DFT results

ZnAg$_{2}$SiS$_{2}$Te$_{2}$ (Cm) / DFT (PBEsol) / relative energy vs. Fmm2 ordering: -18.25 meV atom⁻¹
PtIr (R-3m) / PET-OMAD-S (machine-learned potential) / bulk modulus B$_{0}$: 293 GPa; vs experiment: Ir0.5Pt0.5 (fcc solid solution, Fm-3m): bulk modulus 321 GPa (300 K, synchrotron XRD in diamond anvil cell)
SnFe$_{2}$Zr (Fm-3m) / r2SCAN+SOC (remark: doubtful: a missing or small moment may come from starting with too little spin, or none) / calculated bandgap: 0.38 eV
CdAsI (P2$_{1}$/m) / r2SCAN+D3(BJ) / electronic density of states near the Fermi level (within about 0.2 eV): 0.178 states/eV per atom
Rb2LiAuH6 (I4/mmm), -0.5% uniaxial strain along [100] / r2SCAN meta-GGA / energy relative to the unstrained structure: 0.071 meV atom⁻¹ / uniaxial stress (tension positive): -0.153 GPa
NiOBr (Pmmn), on the lattice of TiOBr / r2SCAN+rVV10 / bulk modulus B$_{0}$: 21 GPa
CuPtRhTi (Pmmm) / HSE06 hybrid DFT / electronic density of states near the Fermi level (within about 0.2 eV): 0.146 states/eV per atom / Voigt–Reuss–Hill shear modulus: 104.6 GPa / E$_{Hill}$: 271.6 GPa / Poisson's ratio ν$_{H}$ in the Hill approximation: 0.298 / polycrystalline longitudinal sound velocity: 5.423 km s⁻¹ / transverse elastic wave velocity in the polycrystal: 2.908 km s⁻¹
MnCoFe (Pnma), +2% uniaxial strain along [010] / MEAM (force field) / volume: 11.7 Å3/atom
VRb$_{2}$FrTe$_{4}$ (I-42m) / DSH / calculated bandgap: 2.55 eV
C$_{3}$H$_{5}$N$_{9}$ (P-1), -1.5% biaxial strain in the (001) plane / r2SCAN+D3(BJ) / volume: 9.4 Å3/atom; vs experiment: unstrained C3H5N9 (P-1): volume 9.92 Å³/atom (150 K, diffraction)
TaNa$_{3}$Se$_{4}$ (I-42m), on the lattice of Na3TaS4 / HSE06 hybrid DFT / electron effective mass: 0.92 mₑ
Ni$_{2}$Co$_{2}$Fe (R3m) / HSEsol / calculated bandgap: 0.00 eV
MgBe4SSe4 (R3m), +2% biaxial strain in the (10-10) plane / r2SCAN meta-GGA / electron effective mass: 0.39 mₑ
PtLaPO (P4/nmm) / PBEsol+SOC / electronic density of states near the Fermi level (within about 0.2 eV): 0.339 states/eV per atom
Ag$_{2}$CaLi$_{2}$Sb$_{2}$ (R-3m) / r2SCAN meta-GGA / volume: 21.9 Å3/atom
Cu$_{2}$CaGeSe$_{4}$ (I-4) / N12-SX / calculated bandgap: 1.46 eV